DFT results

| Crystal | Symmetry | System | Method | Remark | Result | observed |
|---|---|---|---|---|---|---|
| Sn2PdNi2 | P3m1 | biaxially strained by +1.5% in the (0001) plane, cell otherwise fixed | PBEsol | - | mean density of states in a window of roughly ±0.2 eV centred on E_F 0.461 states/eV per atom; strain energy 7.472 meV atom⁻¹; average in-plane stress (tensile positive) 4.908 GPa | - |
| CoFe6 | R-3m | - | rVV10 | - | magnetization M 2.25 μB/atom | - |
| CuTiTa | P4/nmm | - | PBEsol | - | E_form 0.00 eV atom⁻¹ | - |
| YSc3O6 | R-3 | - | r²SCAN | - | median optical transition energy E_med 8.450 eV | - |
| Nb5Si3 | I4/mcm | at p = 12 GPa | r²SCAN | - | volume per atom 15.3 Å^3/atom | Nb5Si3 (I4/mcm) at ambient pressure: volume 16.03 Å³/atom (diffraction) |
| NaLi2AcSb2 | P-3m1 | - | HSE06 | - | electron band mass 0.38 m_e | - |
| Pd9Fe2Hf | P4/mmm | - | r²SCAN | - | magnetization M 0.75 μB/atom | - |
| ordered In0.5Ga0.5N | P-3m1 | keeping the InAlN2 lattice | PBEsol | - | calculated E_g 0.55 eV | In0.5Ga0.5N (alloy, wurtzite, P63mc): band gap 1.75 eV (film, 295 K, optical absorption) |
| C3H3IO2 | Cmce | at p = 1 GPa | HSE06+D3(BJ) | - | volume per atom 12.4 Å^3/atom | C3H3IO2 (Cmce) at ambient pressure: volume 13.97 Å³/atom (213 K, diffraction) |
| KCNS | Pbcm | +1% uniaxial strain along [100] | PBEsol | - | static dielectric constant κ 6.3 | unstrained KCNS (Pbcm): static permittivity 7.9 (295 K, dielectric measurement at 2 MHz) |
| TiNi | P31m | under uniaxial strain of -2% in the [0001] direction | PBEsol | - | unit-cell parameter a 7.219 Å; lattice constant c 5.180 Å; ρ 6.812 g/cm3; mean nearest-neighbor separation 2.460 Å; minimum first-shell distance around Ni 2.415 Å; longest Ni bond length in the first coordination shell 2.818 Å | unstrained TiNi (austenite, Pm-3m): density 6.45 g/cm³ |
| RhB2 | Pmmn | - | PBEsol | - | volume per atom 9.1 Å^3/atom | - |
| ordered Hf1.5Zr0.5O | C2/m | - | r²SCAN | - | E_form -1.90 eV atom⁻¹ | - |
| Al2Hf2C | R-3m | - | LDA | - | volume per atom 17.1 Å^3/atom | - |
| C14H8AuP6O2 | P-1 | at 3 GPa | HSE06+D3(BJ) | - | calculated E_g 0.00 eV | - |
| ordered SnS0.75Te0.25 | Amm2 | +1.6% (100) biaxial strain | r²SCAN | - | longest S bond length in the first coordination shell 3.388 Å | - |
| SnGaPt6 | Fm-3m | at p = 9 GPa | MS2 | - | mean density of states in a window of roughly ±0.2 eV centred on E_F 0.464 states/eV per atom | - |
| In5Hf3 | Pmmm | - | SevenNet-l3i5 (machine-learned potential) | without LO-TO splitting | highest Γ-point phonon frequency 131 cm^-1 | - |
| FeBaS2O8 | P-3m1 | - | vdW-DF | - | largest local spin magnetic moment μ_spin 3.618 Bohr magnetons | - |
| Ga2BiScO6 | P-3 | keeping the YScGa2O6 lattice | r²SCAN | - | hole eff. mass (directional harmonic avg.) 1.714 m_e | - |
| MnCo2 | I4/mcm | - | PBEsol | - | mean density of states in a window of roughly ±0.2 eV centred on E_F 1.055 states/eV per atom; spin polarization near the Fermi level 9.04 %; largest local spin magnetic moment μ_spin 1.218 Bohr magnetons | - |
| MnTa2S2Se4 | P3m1 | ferromagnetic | MS-B86bl | - | magnetization M 0.40 μB/atom | - |
| SnTi3 | Pm-3m | shear strain of +3.38% between the [110] and [001] directions | MS2 | doubtful | average band velocity magnitude at E_F 1.872 10⁵ m/s | - |
| PdPt5Ti4 | P4/mmm | - | HSE06 | - | calculated E_g 0.00 eV | - |
| Co5Mg2O7 | Imm2 | - | PBEsol | - | mean density of states in a window of roughly ±0.4 eV centred on E_F 0.798 states/eV per atom; spin polarization near the Fermi level -64.45 %; largest local spin magnetic moment μ_spin 2.537 Bohr magnetons | - |
| Sb2O3 | P21/c | - | rev-vdW-DF2 | - | volume per atom 17.3 Å^3/atom | Sb2O3 (Fd-3m): volume 17.10 Å³/atom (diffraction) |
| CuPdCo4 | P-6 | - | optB88-vdW | - | mean density of states in a window of roughly ±0.2 eV centred on E_F 0.956 states/eV per atom; spin polarization near the Fermi level -71.66 %; largest local spin magnetic moment μ_spin 1.678 Bohr magnetons | - |
| ordered Ba0.5Sr0.5In2O4 | Pm | at p = 8 GPa | r²SCAN | - | hole eff. mass (directional harmonic avg.) 1.412 m_e | - |
| Co8Fe | I4/mmm | under uniaxial strain of +1.6% in the [100] direction | PBEsol | - | lattice constant c 3.429 Å; ρ 9.220 g/cm3; mean nearest-neighbor separation 2.429 Å; minimum first-shell distance around Co 2.417 Å; longest Co bond length in the first coordination shell 2.541 Å; average transverse strain -0.476 % | - |
| SnHfO4 | P-4m2 | at p = 9 GPa | MS2 | - | calculated minimum direct energy gap 2.659 eV | - |
| C46H54Si2 | P-1 | at p = 2 GPa | DD-RSH-CAM | - | calculated minimum direct energy gap 2.505 eV | - |
| BiTiBaNaO6 | F-43m | - | DD-RSH-CAM | - | calculated E_g 3.17 eV | - |